compound	symmetry	case	theory	remark	formation energy from the elements [eV/atom]	experiment
InGaAlAs3	P3m1, #156	-	MACE-MPA-0 (machine-learned potential)	-	-0.3	-
YScTa2O8	P2, #3	-	MACE-MPA-0 (machine-learned potential)	-	-3.4	-
PdPt3Ge2Si2	Pm	-	PBEsol	-	-0.6	-
Ga2B2SbP3	Fmm2, #42	-	PBE	-	0.0	-
TiAu4	I4/m	-	WC	doubtful: it includes the strain energy of another functional's geometry	-0.3	-
tin dioxide	P3_221, #154	-	SevenNet-l3i5+D3(BJ) (machine-learned potential)	-	-1.4	SnO2 (tetragonal, P42/mnm): formation enthalpy -580.7 kJ/mol (298 K)
Cd10Hg2SeSTe10	P1, #1	-	LDA	doubtful: it includes the strain energy of another functional's geometry	-0.3	-
AgCoAl	I4mm	-	PET-OMat-S (machine-learned potential)	-	-0.1	-
YCI	C2/m, #12	two-dimensional crystal, 1 layer	PET-OMAD-S (machine-learned potential)	doubtful: it includes the strain energy of another functional's geometry	-1.0	-
2H-tantalum disulfide	-	two-dimensional crystal, 1 layer	WC	doubtful: it includes the strain energy of another functional's geometry	-1.1	-
CuPt-ordered Ga0.5Al0.5As	R3m, #160	-	MACE-MPA-0 (machine-learned potential)	-	-0.4	-
TiVSiGe	Cm, #8	-	TPSS	doubtful: it includes the strain energy of another functional's geometry	-0.4	-
K2LiAs	Cmcm	-	PBE	-	-0.5	-
ZrVC2	R-3m, #166	-	LDA	doubtful: it includes the strain energy of another functional's geometry	-0.6	-
Li3Ga2AlS5O	Cm	-	PBEsol	-	-1.2	-
RuVO4	Cmmm, #65	-	PBEsol	-	-1.8	-
platinum disulfide	P-3m1, #164	two-dimensional crystal, 1 layer	PET-MAD-S 1.6+D3(BJ) (machine-learned potential)	-	-0.4	-
ordered Cd0.5Zn0.5O	R3m, #160	-	PBE	-	-1.1	-
Zr5ScGaTe2	Amm2, #38	-	SCAN	doubtful: it includes the strain energy of another functional's geometry	-0.7	-
ordered GeS0.5Se0.5	P2_1/m, #11	-	LDA	doubtful: it includes the strain energy of another functional's geometry	-0.3	-
hexagonal lanthanum oxysulfide	-	-	WC	doubtful: it includes the strain energy of another functional's geometry	-3.3	formation enthalpy -1724 kJ/mol (powder, average of compiled experimental values)
Y3TiCd5Si6	P31m, #157	-	r²SCAN	doubtful: it includes the strain energy of another functional's geometry	-0.3	-
NiAs-type nickel(II) sulfide	-	-	LDA	-	-0.5	formation enthalpy -92.8 kJ/mol (NiAs type, 298 K)
ordered Cd0.5Hg0.5Te	R3m, #160	-	PET-MAD-S 1.6+D3(BJ) (machine-learned potential)	-	-0.4	-
NiFe	P-6m2, #187	-	MACE-MPA-0 (machine-learned potential)	-	0.0	-
rhombohedral bismuth triiodide	-	-	PBE+D3(BJ)	-	-0.8	formation enthalpy -151 kJ/mol, or -0.391 eV/atom (298 K)
CoNi2Si6	Immm, #71	-	PBEsol	-	-0.5	-
Ga6As2PSb3	P31m, #157	-	LDA	-	-0.2	-
Na4AgCl3Br2	Immm	-	r²SCAN	doubtful: it includes the strain energy of another functional's geometry	-1.7	-
Cd3Zn3Se3Te2S	Cm	-	r²SCAN	doubtful: it includes the strain energy of another functional's geometry	-0.7	-
GeO2	P6422	-	vdW-DF-cx	-	-1.5	GeO2 (phase not stated): formation enthalpy -580 kJ/mol (298 K)
SnGeSi4	Imm2, #44	-	PBEsol	-	0.1	-